(010)-oriented Ti3CN2 surface [Cmmm, orthorhombic], 12.7 Å slab
functional: PBEsol
specific surface energy: 1.7 J m⁻²

(100)-oriented ordered Zr0.5Ti0.5O2 surface [Pmma, orthorhombic], 7.8 Å slab
functional: r2SCAN+rVV10
electron affinity (EA): 4.1 eV

(11-20)-oriented ZnSiPAs surface [R3m, rhombohedral], 5.8 Å slab
functional: PBE+D3
remark: doubtful: it includes the strain energy of another functional's geometry
specific surface energy: 0.6 J m⁻²

(11-20)-oriented CuPt-ordered In0.5Al0.5P surface, 8.0 Å slab
functional: PBEsol
IP: 5.6 eV

LiB2C4 [Amm2, orthorhombic], neutral C vacancy (V_C) (site 1 of 3), 28-atom host supercell, chemical potentials taken from the elemental phases
functional: r²SCAN
remark: doubtful: it includes the strain energy of another functional's geometry
defect formation enthalpy ΔH_f: 2.1 eV

SbGaSe2Te [C2/m, monoclinic]
functional: PBE+D3(BJ)
average volume per atom: 25 Å^3/atom

TiTaRe2 [Fm-3m], (110) surface, 8.9 Å film
functional: r²SCAN
theoretical band gap: 0.0 eV

ordered Ni2Ge0.25Si0.75 [Pm, monoclinic], neutral Ni vacancy (V_Ni) (site 6 of 8), 24-atom supercell
functional: PBE
density of states N(E) averaged over approximately E_F ± 0.4 eV: 0.449 states/eV per atom

LaNiBN [P4/nmm, tetragonal]
functional: LDA
average volume per atom: 12 Å^3/atom
experimental value: volume = 13.29 Å³/atom (diffraction)

TiNbCuAl5 [P4/mmm], Ta substituting for Nb, 1 in 4
functional: r²SCAN
ΔE_sub: 0.3 eV

Be2Zn4TeS2Se3 [Cm, monoclinic]
functional: PET-OMat-S (machine-learned potential)
polycrystalline transverse sound velocity: 2.640 km s⁻¹
Debye temperature from elastic constants: 316.1 K

AuGaTe2 [R3m, rhombohedral]
functional: PBE
density of states N(E) averaged over approximately E_F ± 0.2 eV: 0.271 states/eV per atom

FeW3 [Fm-3m, cubic]
functional: PBEsol
C12: 226.6 GPa
C44: 139.9 GPa
largest atomic spin magnetic moment: 1.846 μB
Poisson's ratio from the Hill-averaged bulk and shear moduli: 0.319
polycrystalline longitudinal elastic wave velocity v_l: 5.085 km s⁻¹
polycrystalline transverse sound velocity: 2.620 km s⁻¹

sinoite (disilicon dinitride oxide), (010) facet, 8.3 Å slab
functional: PBEsol
remark: doubtful: it includes the strain energy of another functional's geometry
specific surface energy: 2.2 J m⁻²

Mo3S4Se2 [Cm, monoclinic], 2D form, 1-layer slab
functional: PBE+D3(BJ)
remark: doubtful
IP: 6.0 eV

WMo2S3Se3 [Cm, monoclinic], 2D form, 2 monolayers
functional: r2SCAN+D3(BJ)
mean nearest-neighbor separation: 2.438 angstrom
out-of-plane distance between the outermost atoms: 9.816 angstrom
average interlayer spacing: 6.415 angstrom